Task: estimate the EAM (force field) result for Al$_4$NiPt$_3$ (R3, No. 146) (+1.2% biaxial strain in the (0001) plane).
Answer: cell volume per atom 14.9 Å³ per atom

Task: estimate the TPSS result for TiSiC2 (R3m).
Answer: cell volume per atom 11.8 Å³ per atom

Q: What does PBE give for CaCo4Ga8 (I4/mmm)?
A: The cell volume per atom is 14.6 Å³ per atom.

Task: estimate the PET-OMAD-S (machine-learned potential) result for LaMg$_4$Si$_3$ (P4/mmm, No. 123).
Answer: cell volume per atom 21.0 Å³ per atom

Q: What does PBE give for Fe$_3$Ni$_5$PdPt$_3$ (Pm, No. 6)?
A: The cell volume per atom is 12.9 Å³ per atom.

Experimentally, FeN (P63/mmc) has a volume of 7.29 Å³/atom (diffraction).
Q: What does PET-OMat-S (machine-learned potential) give for FeN (P6$_3$/mmc, No. 194)?
A: The cell volume per atom is 8.0 Å³ per atom.

Experimentally, unstrained KLaTe2 (R-3m) has a volume of 38.36 Å³/atom (diffraction).
Task: estimate the PBEsol result for KLaTe$_2$ (R$\bar{3}$m, No. 166) (-1% uniaxial strain along [1-100]).
Answer: cell volume per atom 37.4 Å³ per atom

Q: What does rev-vdW-DF2 give for Cu$_2$O$_4$SnZn (P4mm, No. 99)?
A: The cell volume per atom is 14.5 Å³ per atom.

Task: estimate the PET-OMAD-S (machine-learned potential) result for Sn2ZrTiO6 (P4/mmm) (at 4 GPa).
Answer: cell volume per atom 12.7 Å³ per atom

Q: What does PBEsol give for LiCaGa (P-6m2) (-0.8% biaxial strain in the (0001) plane)?
A: The cell volume per atom is 22.2 Å³ per atom.

Q: What does LDA give for MoN$_2$Zr (P$\bar{3}$m1, No. 164) (+2% uniaxial strain along [1-100])?
A: The cell volume per atom is 10.8 Å³ per atom.

Task: estimate the PBE result for Al$_8$CaCo$_2$Mg (Cmmm, No. 65) (-1% biaxial strain in the (001) plane).
Answer: cell volume per atom 17.6 Å³ per atom

When Ir3V (Pm-3m) is measured, the volume is 13.85 Å³/atom (diffraction).
Q: What does revPBE give for L12 Ir$_3$V?
A: The cell volume per atom is 14.2 Å³ per atom.

Task: estimate the PET-MAD-S 1.6 (machine-learned potential) result for As$_5$Ga$_3$In$_3$Sb (Cm, No. 8).
Answer: cell volume per atom 26.5 Å³ per atom

Measurements on Co3Ta (Pm-3m) at ambient pressure find a volume of 12.36 Å³/atom (diffraction).
Task: estimate the r2SCAN result for gamma′-Co$_3$Ta (at 4.5 GPa).
Answer: cell volume per atom 11.6 Å³ per atom

Q: What does PET-OMat-S+D3(BJ) (machine-learned potential) give for AsIn$_5$P$_4$ (I$\bar{4}$, No. 82)?
A: The cell volume per atom is 26.1 Å³ per atom.